Simulation summary

## fcc Pt(001) surface, thickness t = 21.8 Å
DFT (PBE) results
density of states N(E) averaged over approximately EF ± 0.2 eV: 1.932 states/eV per atom

## SnGe4 (C2/m), (100) surface, 18.2 Å film, hydrogen-capped
r2SCAN meta-GGA results
ionization potential (IP): 4.46 eV

## Al2InGaP4 (P-42m)
HSE06@PBE results
calculated energy band gap: 2.32 eV

## BiSb3Te6 (Pm)
HSEsol results
calculated Eg^dir: 0.206 eV
measured: BiSb3Te6 (alloy, R-3m): band gap 0.17 eV (FTIR absorption edge)

## rock-salt HfC (Fm-3m)
DFT (PBEsol) results
density of states N(E) averaged over approximately EF ± 0.4 eV: 0.136 states/eV per atom

## PtFe (R-3m), (10-10) surface, 3.9 Å film
DFT (PBEsol) results
magnetic moment: 1.75 μ_B/atom

## 2H-MoSe2 (P63/mmc)
HSE06@PBE results
calculated maximum bandgap in the neighbourhood of the Fermi energy: 1.190 eV
calculated energy of the lowest unoccupied state relative to the highest occupied state: 1.190 eV
measured: band gap 1.1 eV (indirect)

## orthorhombic tridymite (SiO2) (C2221), (110) surface, 13.1 Å film
PBEsol+D3(BJ) results
E_vac − E_CBM: 4.91 eV
measured: SiO2 (phase not stated): electron affinity 0.9 eV

## fcc Ag(111) surface, thickness t = 9.6 Å
SCC-DFTB (tight binding) results
E_surf: 1.05 J m⁻²
measured: Ag (Fm-3m): mean surface energy 1.12 J/m² (polycrystal)

## LaBiGa2O6 (R3), neutral Ga vacancy defect (site 2 of 2), 30-atom supercell, elemental reference states
SevenNet-0+D3(BJ) (machine-learned potential) results
ΔEf: 6.72 eV

## Ta4Nb2CN2 (P1)
MACE-MPA-0 (machine-learned potential) results
aggregate shear-wave velocity VS: 2.896 km/s
Debye characteristic temperature from elastic data: 403.1 K

## In2Al2S5O(100) surface (C2), thickness t = 9.1 Å
DFT (PBEsol) results
E_surf: 0.51 J m⁻²

## CaCd2P2 (P-3m1), Se atom occupying a P lattice site, 1/12 substitution
r2SCAN meta-GGA results
lattice constant a: 4.336 angstrom
lattice parameter c: 7.008 angstrom
average bond length at the dopant site (7 nearest neighbors): 2.963 angstrom
volume change per atom: 1.519 %

## EuB6 (Pm-3m), (110) surface, 5.8 Å film
DFT (PBEsol) results
magnetic moment: 0.97 μ_B/atom

## ordered TiTe0.25S0.75 (P-6m2)
SCAN results
density of states N(E) averaged over approximately EF ± 0.4 eV: 0.651 states/eV per atom

## brucite-type H2FeO2, sheet, layer count 3
r²SCAN+rVV10 results
energy of cleavage: 0.72 J m⁻²

## TiReSi, (10-10) film, thickness ≈ 8 Å, indices referred to the ordered cell, W substituted for the outermost Re
revPBE results
E_vac − EF: 4.41 eV

## Mo3CrN4(11-20) surface (P-6m2), thickness t = 5.6 Å
DFT (PBEsol) results
remark: doubtful
E_vac − EF: 4.30 eV

## cubic GaP
PBE+D4 results
bulk modulus B0: 86 GPa
measured: bulk modulus 88 GPa (293 K)

## AlIn3GaP3As2 (Pm)
DFT (PBEsol) results
calculated density: 4.679 g/cc
mean distance to the closest neighbouring atom: 2.472 angstrom
lattice constant a: 7.073 angstrom
b-axis length: 4.101 angstrom
lattice parameter c: 16.90 angstrom
β (conventional cell): 97.92 degrees

## ThBi2(100) surface (P4/nmm), thickness t = 6.8 Å
r2SCAN meta-GGA results
density of states N(E) averaged over approximately EF ± 0.2 eV: 0.848 states/eV per atom

## KBa4Sb3O (Fmmm), La substituting for Ba, 1 in 16
r²SCAN+D3(BJ) results
remark: doubtful: it includes the strain energy of another functional's geometry
substitution energy E_sub: 0.05 eV

## ordered Hf0.5Zr0.5S2 (P-3m1)
PBE+D3(BJ) results
cell volume per atom: 21.8 Å³/atom

## In3PAsSb(010) surface (Cm), thickness t = 8.7 Å
PBEsol+D3 results
E_vac − E_CBM: 3.93 eV